Task: estimate the r²SCAN+D3(BJ) result for hexagonal vanadium(IV) sulfide (VS2) (P63mc, no. 186) (remark: not the ground state; doubtful; without LO-TO splitting).
Answer: top zone-centre optical mode 458 cm-1
When VS2 (P-3m1) is measured, the highest zone-centre phonon is 390 cm⁻¹ (powder, 5 K, far-infrared absorption in a CsI pellet).

Q: What does HSE06 hybrid DFT give for CaScZn4 (Pmmm) (+1% biaxial strain in the (001) plane) (remark: without LO-TO splitting)?
A: The top zone-centre optical mode is 218 cm-1.

Task: estimate the r2SCAN meta-GGA result for monoclinic YGaK2O4 (P2/m, no. 10) (remark: without LO-TO splitting).
Answer: top zone-centre optical mode 554 cm-1

Task: estimate the HSE06+D3(BJ) result for monoclinic AlIn3S6 (Cm, no. 8) (applied [100]–[010] shear of +1.2%) (remark: without LO-TO splitting).
Answer: top zone-centre optical mode 556 cm-1

Task: estimate the PET-OMat-S (machine-learned potential) result for tetragonal Pt4Mo (I4/m, no. 87) (remark: without LO-TO splitting).
Answer: top zone-centre optical mode 166 cm-1

Task: estimate the r2SCAN meta-GGA result for Au2Al2Se3Te (C2) (remark: without LO-TO splitting).
Answer: top zone-centre optical mode 365 cm-1

Q: What does r2SCAN meta-GGA give for tetragonal RhYGe3 (I4mm, no. 107) (remark: without LO-TO splitting)?
A: The top zone-centre optical mode is 275 cm-1.

Q: What does SevenNet-l3i5 (machine-learned potential) give for rhombohedral ZnCuAuBa (R3m, no. 160) (remark: without LO-TO splitting)?
A: The top zone-centre optical mode is 186 cm-1.

Q: What does DFT (PBEsol) give for SrCaF4 (R-3m) (remark: without LO-TO splitting)?
A: The top zone-centre optical mode is 325 cm-1.

Task: estimate the HSE06 hybrid DFT result for monoclinic cadmium orthogermanate (Cd2GeO4) (C2/m, no. 12) (remark: without LO-TO splitting).
Answer: top zone-centre optical mode 711 cm-1

Q: What does r2SCAN meta-GGA give for orthorhombic Bi3PS2 (Immm, no. 71) (remark: without LO-TO splitting)?
A: The top zone-centre optical mode is 213 cm-1.

Q: What does DFT (PBEsol) give for Ca2Co3Cu (R-3m) (on the lattice of Ca2Co3Au) (remark: without LO-TO splitting)?
A: The top zone-centre optical mode is 228 cm-1.

Q: What does DFT (PBEsol) give for chalcopyrite zinc tin nitride (I-42d, no. 122) (ε_biax = -1% in the (001) plane) (remark: without LO-TO splitting)?
A: The top zone-centre optical mode is 648 cm-1.

Task: estimate the PET-OMAD-S (machine-learned potential) result for tetragonal AlGaSb2 (I-42d, no. 122) (remark: without LO-TO splitting).
Answer: top zone-centre optical mode 315 cm-1

Task: estimate the r2SCAN meta-GGA result for orthorhombic GaNb (Cmcm, no. 63) (remark: without LO-TO splitting).
Answer: top zone-centre optical mode 301 cm-1

Task: estimate the HSE06 hybrid DFT result for tetragonal GaVZr (I4/mmm, no. 139) (remark: without LO-TO splitting).
Answer: top zone-centre optical mode 268 cm-1

Q: What does r2SCAN meta-GGA give for cubic SnCuPdSc (F-43m, no. 216) (remark: without LO-TO splitting)?
A: The top zone-centre optical mode is 218 cm-1.

Task: estimate the DFT (PBEsol) result for rhombohedral SnInCu3Se2 (R-3m, no. 166) (remark: without LO-TO splitting).
Answer: top zone-centre optical mode 276 cm-1

Q: What does PET-OMat-S (machine-learned potential) give for beta-elemental tin (ε_[100] = -1.2%, uniaxial) (remark: without LO-TO splitting)?
A: The top zone-centre optical mode is 114 cm-1.
Experimentally, Sn (β-Sn, I41/amd) has a highest zone-centre phonon of 126.6 cm⁻¹ (Γ5 mode, zero-pressure value of fit to pressure data, Raman spectroscopy).

Q: What does PET-OMat-S (machine-learned potential) give for Sn2Zn2S3Se (P3m1) (remark: without LO-TO splitting)?
A: The top zone-centre optical mode is 297 cm-1.

Task: estimate the DFT (PBEsol) result for monoclinic LaSeO3H (P21/m, no. 11) (at the lattice parameters of LaSeO3F) (remark: without LO-TO splitting).
Answer: top zone-centre optical mode 1094 cm-1

Q: What does DFT-LDA give for r-boron nitride (ε_biax = +1% in the (0001) plane) (remark: without LO-TO splitting)?
A: The top zone-centre optical mode is 1361 cm-1.
In the lab, unstrained BN (rhombohedral, ABC stacking, R3m) shows a highest zone-centre phonon of 1366 cm⁻¹ (powder, Raman spectroscopy).

Task: estimate the HSE06 hybrid DFT result for MnHfF6 (R-3) (remark: without LO-TO splitting).
Answer: top zone-centre optical mode 650 cm-1

Q: What does r2SCAN meta-GGA give for orthorhombic BiLi4K2Sb (Pmm2, no. 25) (ε_[001] = -2.25%, uniaxial) (remark: without LO-TO splitting)?
A: The top zone-centre optical mode is 392 cm-1.